compound; symmetry; system; experiment; theory; volume [Å³ per atom]
Li5MgZnAs3; Cm, #8; -; -; DFT (r2SCAN); 17
TiAg2; P6/mmm; -; -; optB86b-vdW; 17
CdTe; Pm-3n, #223; -; CdTe (F-43m): volume 34.01 Å³/atom (diffraction); r²SCAN+rVV10; 43
K4Ag2InAlAs4; I222, #23; -; -; r²SCAN+rVV10; 26
SnTa2MoSe3S3; P6_3, #173; -; -; HSEsol; 21
(NO)(BF4); P212121; -; -; r²SCAN+rVV10; 11
Y2CF; R-3m, #166; -; -; DFT (r2SCAN); 16
fcc Zr2Ni; -; -; Zr2Ni (I4/mcm): volume 18.47 Å³/atom (diffraction); DFT (r2SCAN); 19
K5Ni6O12; P1, #1; -; -; r²SCAN+U; 15
Ta2Zn3Al14Ge; I4/mmm, #139; -; -; DFT (r2SCAN); 16
MgWC2; P6_3/mmc, #194; spin polarization neglected; -; hybrid DFT (HSE06); 11
LaTa2O5N; P2_1, #4; -; -; DFT (r2SCAN); 13